{"compound": "delafossite silver aluminate", "space_group": "R-3m", "system": "+0.8% (10-10) biaxial strain", "method": "r²SCAN", "static dielectric constant ε_0": 10.1}
{"compound": "A-type yttrium oxide", "system": "+1.6% (0001) biaxial strain", "method": "PBEsol", "static dielectric constant ε_0": 20.8, "experiment": "Y2O3 (Ia-3): static permittivity 15 (gate dielectric)"}
{"compound": "chalcopyrite copper aluminum disulfide", "space_group": "I-42d", "system": "+3% [001] uniaxial strain, lateral dimensions fixed", "method": "r2SCAN+D3(BJ)", "static dielectric constant ε_0": 8.0, "experiment": "unstrained CuAlS2 (I-42d): static permittivity 7"}
{"compound": "BaMg3SnN4", "space_group": "Cm", "method": "PBEsol", "remark": "doubtful", "static dielectric constant ε_0": 19.5}
{"compound": "ZnGe2O5", "space_group": "C2/c", "method": "r²SCAN", "static dielectric constant ε_0": 10.3}
{"compound": "AlSr2AsO6", "space_group": "Fm-3m", "system": "+2% [111] uniaxial strain, lateral dimensions fixed", "method": "r2SCAN+D3(BJ)-ATM", "static dielectric constant ε_0": 18.5}
{"compound": "LuYSi2O7", "space_group": "C2", "method": "r²SCAN", "static dielectric constant ε_0": 8.6}
{"compound": "RbKAsOF5", "space_group": "Imm2", "method": "r2SCAN+D4", "static dielectric constant ε_0": 5.1}
{"compound": "SrMg2P2O8", "space_group": "R-3", "method": "PBEsol", "static dielectric constant ε_0": 13.1}
{"compound": "TiIrBi", "space_group": "F-43m", "method": "PBEsol", "remark": "doubtful", "static dielectric constant ε_0": 30.3}
{"compound": "InBi3Ta4O16", "space_group": "P1", "method": "PBEsol", "static dielectric constant ε_0": 45.6}
{"compound": "MgCs2H4", "space_group": "I4/mmm", "method": "r²SCAN", "static dielectric constant ε_0": 9.2}
{"compound": "CuAuRb2Se2", "space_group": "C2/m", "system": "+2% strain applied along the [001] axis", "method": "PBEsol", "static dielectric constant ε_0": 8.6}
{"compound": "PdRb2F6", "space_group": "P-3m1", "system": "external pressure of 5 GPa", "method": "r2SCAN+D3(BJ)", "static dielectric constant ε_0": 4.6}
{"compound": "CdZn3Be4Se8", "space_group": "P1", "method": "r²SCAN", "static dielectric constant ε_0": 8.8}
{"compound": "scheelite-type barium tungstate", "method": "r²SCAN", "static dielectric constant ε_0": 8.7, "experiment": "static permittivity 8.1 (scheelite, ceramic, at microwave frequency)"}
{"compound": "Al2K2SeS3", "space_group": "P1", "method": "r²SCAN", "static dielectric constant ε_0": 7.0}
{"compound": "Li2BeBr4", "space_group": "I-42m", "method": "r²SCAN", "static dielectric constant ε_0": 4.6}
{"compound": "Ba2ZrPbO6", "space_group": "Fm-3m", "system": "-0.5% uniaxial strain along [111]", "method": "PBEsol", "static dielectric constant ε_0": 49.7}
{"compound": "CuBS2", "space_group": "I-42d", "system": "+1% (110) biaxial strain", "method": "r²SCAN", "static dielectric constant ε_0": 9.2}
{"compound": "HP-Bi2O3", "space_group": "P31c", "system": "+0.8% biaxial strain in the (0001) plane", "method": "PBEsol", "static dielectric constant ε_0": 46.4, "experiment": "unstrained Bi2O3 (P21/c): static permittivity 18.2 (298 K, at 2 MHz)"}
{"compound": "CuCsC2", "space_group": "P42/mmc", "system": "+1.5% strain applied along the [110] axis", "method": "PBEsol", "static dielectric constant ε_0": 7.3}
{"compound": "RbTlS", "space_group": "P3m1", "method": "r²SCAN", "static dielectric constant ε_0": 9.5}
{"compound": "AlGa4In2P7", "space_group": "Imm2", "system": "+2% strain applied along the [100] axis", "method": "r²SCAN", "static dielectric constant ε_0": 11.7}